## low-pressure Mg3BN3, -1.5% biaxial strain in the (0001) plane
rVV10 results
softest optical mode frequency at q = 0 (negative if unstable): 52.32 cm-1

## K2RuClBr5 (I4mm)
DFT-PBEsol results
formation energy: -1.12 eV atom⁻¹

## NbMoGe4 (C2/m)
DFT (LDA) results
density of states within about 0.2 eV of the Fermi energy: 0.321 states/eV per atom

## Ta2O5 (Cmmm), +5.4% shear strain between [100] and [010]
DFT (LDA) results
calculated direct band gap: 2.948 eV
measured: unstrained Ta2O5 (Amm2): band gap = 4.0 eV (powder, diffuse reflectance)